Simulation summary

Within DFT (r2SCAN), zinc rhenium nitride (ZnRe2N4) (space group Pbcm) is found to have a formation energy of -0.2 eV per atom.
ScMnCo intermetallic (space group P4mm) was studied in DFT (r2SCAN), where its volume equals 16 Å³ per atom.
Within DFT (r2SCAN), NaSrTeF (space group P4/nmm) is found to have a bulk modulus of 39 GPa.
Within r2SCAN+rVV10, ordered K0.5Na0.5BiSe2 (space group P2/m) is found to have a volume of 28 Å³ per atom.
radium zinc arsenide (RaZn2As2) (space group I4/mmm) was studied in the study of doping limits (r2SCAN+rVV10, against HSE06's band edges), where its p-type doping limit above the valence-band top equals -0.87 eV and its n-type doping limit below the conduction-band bottom equals -0.41 eV.
Within the study of a defect (r2SCAN+rVV10, against HSE06's band edges, with one trapped carrier's self-interaction removed), Sb on Te's site in LiMg4Cd2AlTe8 (space group I-4m2) is found to have a defect's formation energy in mid-gap, under the growth that favours it of 0.93 eV.
The (10-1) surface of BeZr4Ta2Br12 (space group P-1) was studied in r2SCAN+rVV10, where its surface energy equals 0.3 J/m².
Within hybrid DFT (HSE06), lithium copper fluoride (Li2CuF4) (space group Fd-3m) is found to have a theoretical least direct gap of 3.99 eV.
A (130)-oriented surface of SrSc2O4 (strontium scandate) (space group Cmcm) was studied in DFT (r2SCAN), where its ionization energy equals 4.7 eV.
ScCoSi (space group P-62m) was studied in DFT (r2SCAN) (remark: the magnetic order is undecided), where its magnetic moment equals 0.1 μB per atom.
Within DFT (r2SCAN), zinc aluminum boride (Zn6Al10B) (space group R3m) is found to have an energy above competing phases of 116 meV/atom, a cohesive energy of 2.89 eV/atom and a states at Fermi level of 0.35 per eV per atom.
Experimentally, LiCuVO4 (Imma) has an optical gap of 2.15 eV (single crystal, along b, ellipsometry on cooling). LiCuVO4 (space group Imma) was studied in hybrid DFT (HSE06), where its theoretical least direct gap equals 3.46 eV.
Within DFT (r2SCAN), Ag20Bi3RuF32 (space group I-42m) is found to have a volume of 15 Å³ per atom.
Within DFT (r2SCAN), Ba4MnIr4Cu intermetallic (space group P2/m) is found to have a bulk modulus of 33 GPa.
Within r2SCAN+U, at the ground state's structure, LaN6P3 (space group Pa-3) is found to have an estimated depth of Ce³⁺'s 5d level below the conduction band of 0.55 eV.
Within hybrid DFT (HSE06), GeMgO6Y2 (space group R3) is found to have a theoretical least direct gap of 6.52 eV.